DFT results

1. GeN4Si2 in I-42d, tetragonal: GFN1-xTB (tight binding) calculated VBM–CBM gap 3.53 eV
2. In2AsSb in P3m1, (11-20) surface, 8.9 Å film: DFT-PBEsol calculated VBM–CBM gap 0.99 eV [experiment: InAs0.50Sb0.50 (alloy, zinc blende, F-43m): band gap = 0.11 eV (film, 5 K, magneto-infrared transmission)]